First-principles data

TASK gives Al2LuYO6 [P-3m1] (+1% [1-100] uniaxial strain) an electron band mass of 0.43 mₑ.

rev-vdW-DF2 gives SnSSe [Pm] (remark: doubtful) an electron band mass of 0.56 mₑ.

PET-OMAD-S (machine-learned potential) predicts that Cd6SSe2Te3 [Pmm2] (remark: without LO-TO splitting) has a maximum zone-center phonon frequency (no LO-TO splitting) of 258 cm^-1.

sX-LDA gives C4H5N3O2 [P1] (at 8 GPa) a calculated bandgap energy of 2.31 eV.

DFT (PBEsol) gives SnPt6Ti [P4/mmm] an elastic modulus C33 of 325.7 GPa, an elastic modulus C44 of 91.20 GPa, a Poisson's ratio (Hill) of 0.344, a longitudinal sound speed in the polycrystalline material of 4.458 km/s, a polycrystalline shear wave velocity of 2.176 km/s and a Debye temperature Θ_D from the average sound velocity of 292.1 K.

EAM (force field) predicts that CuAg7 [P4/mmm] ((110) plane strained biaxially by +2%) has a mean atomic volume of 16.6 Å3/atom.

hybrid DFT (HSE06) gives Ca2ScBiO6 [Fm-3m] a calculated bandgap energy of 4.18 eV.

evGW0@r2SCAN predicts that TiHf3O8 [Cmmm] has a calculated direct band gap of 3.663 eV.

r2SCAN+D3(BJ) gives Pd3TaTeSe7 [Pm] (+1.2% uniaxial strain along [001]) (remark: doubtful) a distance from Pd to its farthest first-shell neighbor of 3.205 Å.

DFT (PBEsol) gives MnFe3Co2Pd2 [Amm2] (at 15 GPa) (remark: doubtful) a cell parameter a of 2.521 Å, a b of 10.04 Å, a c-axis lattice parameter of 7.038 Å, a mass per unit volume of 10.31 g/cm^3, a mean distance to the closest neighbouring atom of 2.433 Å and an avg. NN distance at the Pd site (12 neighbors) of 2.545 Å.

r2SCAN+rVV10 predicts that V2CuSe6 [C2/m] (in the unit cell of CuNb2Se6) has a mean distance to the closest neighbouring atom of 2.456 Å and an avg. NN distance at the V site (7 neighbors) of 2.562 Å.

LDA+SOC predicts that NiIr3 [P4/mmm] has a density of states N(E) averaged over approximately E_F ± 0.2 eV of 1.149 states/eV per atom.

In the lab, Fe3Ge (Pm-3m) shows an ordered moment of 2.2 μB (for Fe, by magnetisation measurements). r2SCAN+SOC gives L12 Fe3Ge a density of states N(E) averaged over approximately E_F ± 0.2 eV of 0.384 states/eV per atom, a largest local magnetic moment (spin contribution) of 2.712 Bohr magnetons and a largest single-atom μ_orb (magnitude) of 0.054 Bohr magnetons.

hybrid DFT (HSE06) predicts that TlSrO6I [P312] has a calculated direct band gap of 3.414 eV, an arithmetic mean of the Voigt and Reuss shear moduli of 36.71 GPa, an E_Hill of 96.24 GPa, an elastic modulus C11 of 183.9 GPa, an elastic modulus C12 of 105.4 GPa and an elastic modulus C13 of 45.20 GPa.

TASK gives AgPd2Mn [P4/mmm] (16 GPa) a density of states N(E) averaged over approximately E_F ± 0.2 eV of 0.262 states/eV per atom, an avg. Fermi velocity v_F of 8.257 10⁵ m/s, a spin polarisation in the vicinity of the Fermi level of 0.95 % and a largest local magnetic moment (spin contribution) of 4.248 Bohr magnetons.

hybrid DFT (HSE06) predicts that Co5IrSc6 [Cmmm] (+4.5% strain along [001], no Poisson relaxation) has a magnetization M of 0.10 Bohr magnetons per atom.